Computed values

SrPd2Cd2 (space group Pnma); r²SCAN; volume: 22.9 Å³/atom
Ag3ClTe (space group #146); r²SCAN+rVV10; volume: 23.7 Å³/atom
HgInMg2 (space group #123); r²SCAN; volume: 21.6 Å³/atom
Rb2KSiS3Cl (space group Cm); LDA; volume: 26.7 Å³/atom
Ba2MoNbO6 (space group #225), spin-unpolarized; r²SCAN; volume: 13.5 Å³/atom
Bi2InK (space group #140); r²SCAN+rVV10; volume: 32.2 Å³/atom
Ca7Pd2Sr (space group #225); r²SCAN; volume: 37.4 Å³/atom
double perovskite Cs2I6NaY; r²SCAN; volume: 46.1 Å³/atom
B4Mg2Nb (space group #71); r²SCAN; volume: 10.6 Å³/atom
GeS2 (space group #137); r²SCAN+rVV10; volume: 22.2 Å³/atom; vs experimental value: GeS2 (I-42d): volume = 22.88 Å³/atom (diffraction)
F2O5Sc2U (space group #65); r²SCAN; volume: 15.2 Å³/atom
antiperovskite Co3NZn; r²SCAN; volume: 10.3 Å³/atom
CLiNS (space group #160); HSE06; volume: 16.4 Å³/atom
Al2O6SrTi (space group #63); r²SCAN; volume: 12.6 Å³/atom
Bi3Li2Rh3 (space group #193); PBE; volume: 19.5 Å³/atom
Li4Ni5Al9 (space group P-3m1); PBEsol; volume: 12.3 Å³/atom
KPd3BiS2 (space group R-3m); r²SCAN; volume: 24.5 Å³/atom
Fe4LiSi4Sr (space group #123); r²SCAN; volume: 15.5 Å³/atom
K4S3Cl2 (space group Cmc21); r²SCAN+rVV10; volume: 28.4 Å³/atom
SbSi (space group #129); PBEsol; volume: 21.4 Å³/atom
AuLuTe2 (space group #113); r²SCAN+rVV10; volume: 27.1 Å³/atom
Au2CdIn2 (space group #194); r²SCAN; volume: 23.1 Å³/atom
VCoSi (space group Pnma); r²SCAN; volume: 11.8 Å³/atom; vs experimental value: volume = 12.23 Å³/atom (293 K, diffraction)
CaCuP2Zn (space group #156); r²SCAN+rVV10; volume: 17.9 Å³/atom